r2SCAN+SOC gives tetragonal CdSn3S4 [P4/mmm, no. 123] a formation enthalpy of -0.5 eV per atom.
PET-OMAD-S (machine-learned potential) gives Hf3TiN4 [I4/mmm] a formation enthalpy of -1.9 eV per atom.
r²SCAN predicts that tetragonal La2NiZnB [P4/mmm, no. 123] has a density of electronic states g(E) within roughly 0.4 eV on either side of the Fermi level of 0.754 states/eV per atom and an ω_max(Γ) of the simulation cell of 726.9 1/cm.
r²SCAN predicts that Ga4BSb5 [R3m] has a D_calc of 5.594 g cm⁻³, a mean nearest-neighbour distance of 2.538 Å, a unit cell dimension a of 4.219 Å, a length of lattice vector c of 51.91 Å and an average nearest-neighbor distance at the 4-coordinate Ga site of 2.619 Å.
AK13 gives SbGa3Se4S2 [Cm] an effective mass of electrons of 0.56 mₑ.
GGA-PBEsol gives monoclinic Pb5SnS2Te4 [Pm, no. 6] (-3.6% (100) biaxial strain, out-of-plane dimension fixed) a frequency of the lowest Γ-point optical mode (negative values denote imaginary frequencies) of 32.09 1/cm.
optPBE-vdW gives orthorhombic Hf3Mn2In [Cmmm, no. 65] a density of electronic states g(E) within roughly 0.2 eV on either side of the Fermi level of 0.772 states/eV per atom, an isotropic shear modulus μ (Hill approximation) of 55.64 GPa, a VRH-averaged elastic modulus E of 147.2 GPa, a Voigt-Reuss-Hill Poisson ratio ν_VRH of 0.323, a longitudinal wave velocity of the polycrystalline aggregate of 4.245 km/s and a transverse elastic wave velocity in the polycrystal of 2.172 km/s.
r²SCAN gives rhombohedral Lu2C3N6 [R-3c, no. 167] (+1.6% [1-100] uniaxial strain) (remark: without LO-TO splitting) a highest-frequency Γ mode without LO–TO splitting of 2272 1/cm. As measured, unstrained Lu2C3N6 (R-3c) has a highest zone-centre phonon of 2080 cm⁻¹ (infrared).
r²SCAN gives orthorhombic ordered Mg0.8Zn0.2O [Immm, no. 71] (ε_biax = -1% in the (010) plane) a mean phonon thermal conductivity κ_ph at a temperature of 300 K of 22.49 W/m·K and an average κ_L at 300 K (isotopically pure) of 23.49 W/m·K.
mBEEF gives cubic LuIr4Au [F-43m, no. 216] a formation enthalpy of -0.2 eV per atom.
DFT-LDA predicts that wurtzite GaP [P63mc] (+1% biaxial strain in the (11-20) plane) has a strain-induced change in total energy of 2.415 meV per atom and an avg. in-plane stress (+ = tension) of 1.938 GPa.
r2SCAN+D3(BJ) predicts that Na5CuO4 [C2/m] has an effective mass of electrons of 1.43 mₑ.
GGA-PBEsol predicts that cubic La2AgCu [Fm-3m, no. 225] has a density of electronic states g(E) within roughly 0.2 eV on either side of the Fermi level of 1.059 states/eV per atom, an average Fermi velocity of 3.447 10⁵ m/s, an isotropic shear modulus μ (Hill approximation) of 15.34 GPa, a VRH-averaged elastic modulus E of 42.32 GPa, an elastic stiffness coefficient c11 of 70.84 GPa and an elastic stiffness coefficient c12 of 52.28 GPa.
r2SCAN+D3(BJ) predicts that orthorhombic MgCdZnSe3 [Imm2, no. 44] has a calculated band gap of 1.8 eV.
HSE gives monoclinic Pb4ZnCuO6 [C2/m, no. 12] a calculated band gap of 0.9 eV.
GGA-PBEsol gives VPd3 [Pm-3m] (+2.4% biaxial strain in the (111) plane, other dimensions held) (remark: not the ground state) a density of electronic states g(E) within roughly 0.2 eV on either side of the Fermi level of 1.217 states/eV per atom, an average Fermi velocity of 2.135 10⁵ m/s, a spin polarisation near the Fermi level of 88.23 %, a highest spin moment of any atom of 1.397 Bohr magnetons, a strain-induced change in total energy of 23.65 meV per atom and an avg. in-plane stress (+ = tension) of 10.35 GPa.
PET-OMat-S+D3(BJ) (machine-learned potential) gives trigonal SiP (silicon phosphide) [P-3m1, no. 164] (ε_biax = +0.5% in the (0001) plane) a mean phonon thermal conductivity κ_ph at a temperature of 300 K of 58.30 W/m·K, a phonon thermal conductivity κ_ph in the plane normal to c at 300 K of 84.55 W/m·K, a c-axis phonon thermal conductivity κ_ph at T = 300 K of 5.777 W/m·K and an average κ_L at 300 K (isotopically pure) of 59.77 W/m·K.
M08-HX gives monoclinic GaAl2NP2 [Cm, no. 8] a calculated direct band gap of 3.297 eV.
rVV10 predicts that VWSe2Te2 [P-6m2] has a formation enthalpy of -0.3 eV per atom.
GGA-PBEsol predicts that monoclinic CaZnP [C2/m, no. 12] has a frequency of the lowest Γ-point optical mode (negative values denote imaginary frequencies) of 125.0 1/cm.
MACE-MPA-0 (machine-learned potential) gives orthorhombic NbCuZn [Cmcm, no. 63] a bulk modulus of 144 GPa.
vdW-DF3-opt2 gives ZrTe2 [R-3m] (+2.4% uniaxial strain along [11-20]) a density of electronic states g(E) within roughly 0.2 eV on either side of the Fermi level of 0.299 states/eV per atom, an average Fermi velocity of 4.949 10⁵ m/s, a strain-induced change in total energy of 3.006 meV per atom and a σ (uniaxial, tension positive) of 1.337 GPa.
PBEsol on HSE06 bands + SOC gives rhombohedral NaSnP [R3m, no. 160] an electron mobility (directional average, 300 K) of 203.1 cm2/V·s, an electron mobility perpendicular to the c axis at 300 K of 231.2 cm2/V·s, an electron mobility along the c axis at 300 K of 146.9 cm2/V·s, a μ_p at 300 K (isotropic average) of 24.30 cm2/V·s, a hole mobility perpendicular to the c axis at 300 K of 6.218 cm2/V·s and a hole mobility along the c axis at 300 K of 60.47 cm2/V·s.
HSE gives MgZn3Te4 [P-43m] a calculated band gap of 2.3 eV. When MgZn3Te4 (alloy, F-43m) is measured, the band gap is 2.4 eV (UV-vis-NIR transmittance).
SevenNet-l3i5 (machine-learned potential) gives cubic Mg6NPSb2 [Fm-3m, no. 225] a formation enthalpy of -0.5 eV per atom.
GGA-PBEsol gives orthorhombic Mo3Ag2Cu3 [Amm2, no. 38] an average volume per atom of 14 Å^3/atom.
r²SCAN predicts that rhombohedral NaLi2BiI6 [R3, no. 146] (ε_biax = -1.5% in the (0001) plane) has a strain-induced change in total energy of 1.589 meV per atom and an avg. in-plane stress (+ = tension) of -0.480 GPa.
optB88-vdW predicts that CoSn2 [I4/mcm] (remark: doubtful: it includes the strain energy of another functional's geometry) has a formation enthalpy of 0.0 eV per atom.
r²SCAN predicts that Pb3Sn3SeS5 [Cm] (-0.75% biaxial strain in the (100) plane) has a frequency of the lowest Γ-point optical mode (negative values denote imaginary frequencies) of 41.21 1/cm.
HSE predicts that tetragonal HfZrCN [I41md, no. 109] has a density of electronic states g(E) within roughly 0.2 eV on either side of the Fermi level of 0.179 states/eV per atom.
HISS+SOC predicts that monoclinic Cd3SSeTe [Cm, no. 8] has a calculated direct band gap of 1.606 eV and a reciprocal of the direction-averaged inverse hole effective mass of 0.286 mₑ.
GGA-PBEsol gives cubic Sn3P4 [P-43m, no. 215] an effective mass of electrons of 0.28 mₑ.